DFT results

[PET-OMat-S (machine-learned potential)] Ta4WC5 (Immm): volume = 11.1 Å³ per atom
[LDA] CdZnTe2 (P3m1): volume = 30.4 Å³ per atom
[MACE-MPA-0 (machine-learned potential)] HgHfO3 (R32): volume = 15.5 Å³ per atom
[LDA] romarchite (SnO): volume = 16.7 Å³ per atom; vs measured: volume 17.46 Å³/atom (diffraction)